Simulation summary

Na2YInO4 (P2/m) was studied in WC, where its volume per atom equals 13 Å3/atom.

Within HISS, ZrOsSn (P-62m) is found to have a density of states within about 0.2 eV of the Fermi energy of 0.249 states/eV per atom.

PdNb2Te6 (C2/m) was studied in vdW-DF3-opt2, where its volume per atom equals 27 Å3/atom.

Within DFT (PBEsol), SrCa3Mg2Se6 (C2) is found to have an aggregate shear-wave velocity VS of 2.827 km s⁻¹ and an elastic-constant Debye temperature TD of 322.0 K.

Within rVV10, ZrTi3S7Se (P3m1) is found to have an incompressibility of 40 GPa.

Within r2SCAN+D3(BJ), Sn2Se3Te (P3m1) is found to have a lowest ω_opt(Γ) (< 0 if imaginary) of 21.38 1/cm.

Within MS2, Pt7Cu (Fm-3m) (remark: doubtful: it includes the strain energy of another functional's geometry) is found to have a ΔHf of -0.1 eV/atom.

KLa2NbO6 (C2/m) (+3% biaxial strain in the (010) plane) was studied in r2SCAN meta-GGA (remark: without LO-TO splitting), where its highest optical phonon frequency at Γ equals 772 1/cm.

Within DFT-LDA, Pt2CuAl (Fm-3m) (remark: without LO-TO splitting) is found to have a highest optical phonon frequency at Γ of 286 1/cm.

L12 TiCo3 (Pm-3m) (-1.5% biaxial strain in the (001) plane) was studied in DFT (PBEsol) (remark: doubtful: the cells may be in different spin or electronic states, so their differences needn't come from the stated change), where its density of states within about 0.2 eV of the Fermi energy equals 1.314 states/eV per atom, its mean Fermi speed equals 2.450 10⁵ m/s, its spin polarization ratio near the Fermi energy equals -17.38 %, its highest spin moment of any atom equals 0.205 μB, its elastic strain energy equals -2.623 meV/atom and its mean in-plane stress σ∥ (positive = tensile) equals -2.674 GPa.

Within DFT-LDA, NiPt2Au9 (C2/m) is found to have a density of states within about 0.4 eV of the Fermi energy of 0.528 states/eV per atom.

Within DFT-LDA, ZrSnSSe3 (Cm) is found to have a ΔHf of -1.0 eV/atom.

LaTlSSe (P-6m2) (fixed YTlSSe cell) was studied in r2SCAN meta-GGA, where its lowest ω_opt(Γ) (< 0 if imaginary) equals 40.31 1/cm, its orientationally averaged electronic relative permittivity εr,∞ equals 7.428, its direction-averaged n(0) equals 2.725 and its signed birefringence (nε − nω) equals 0.139.

Cs2RbTlPd2S4 (Cm) was studied in MACE-MPA-0 (machine-learned potential), where its ΔHf equals -0.7 eV/atom.

Within r2SCAN+D3(BJ), Se (P3221) is found to have a volume per atom of 28 Å3/atom. In the lab, Se (P21/c) shows a volume of 29.81 Å³/atom (299 K, diffraction).

Within DFT-LDA, Sc4SbAs3 (Pm-3m) is found to have a ΔHf of -1.3 eV/atom.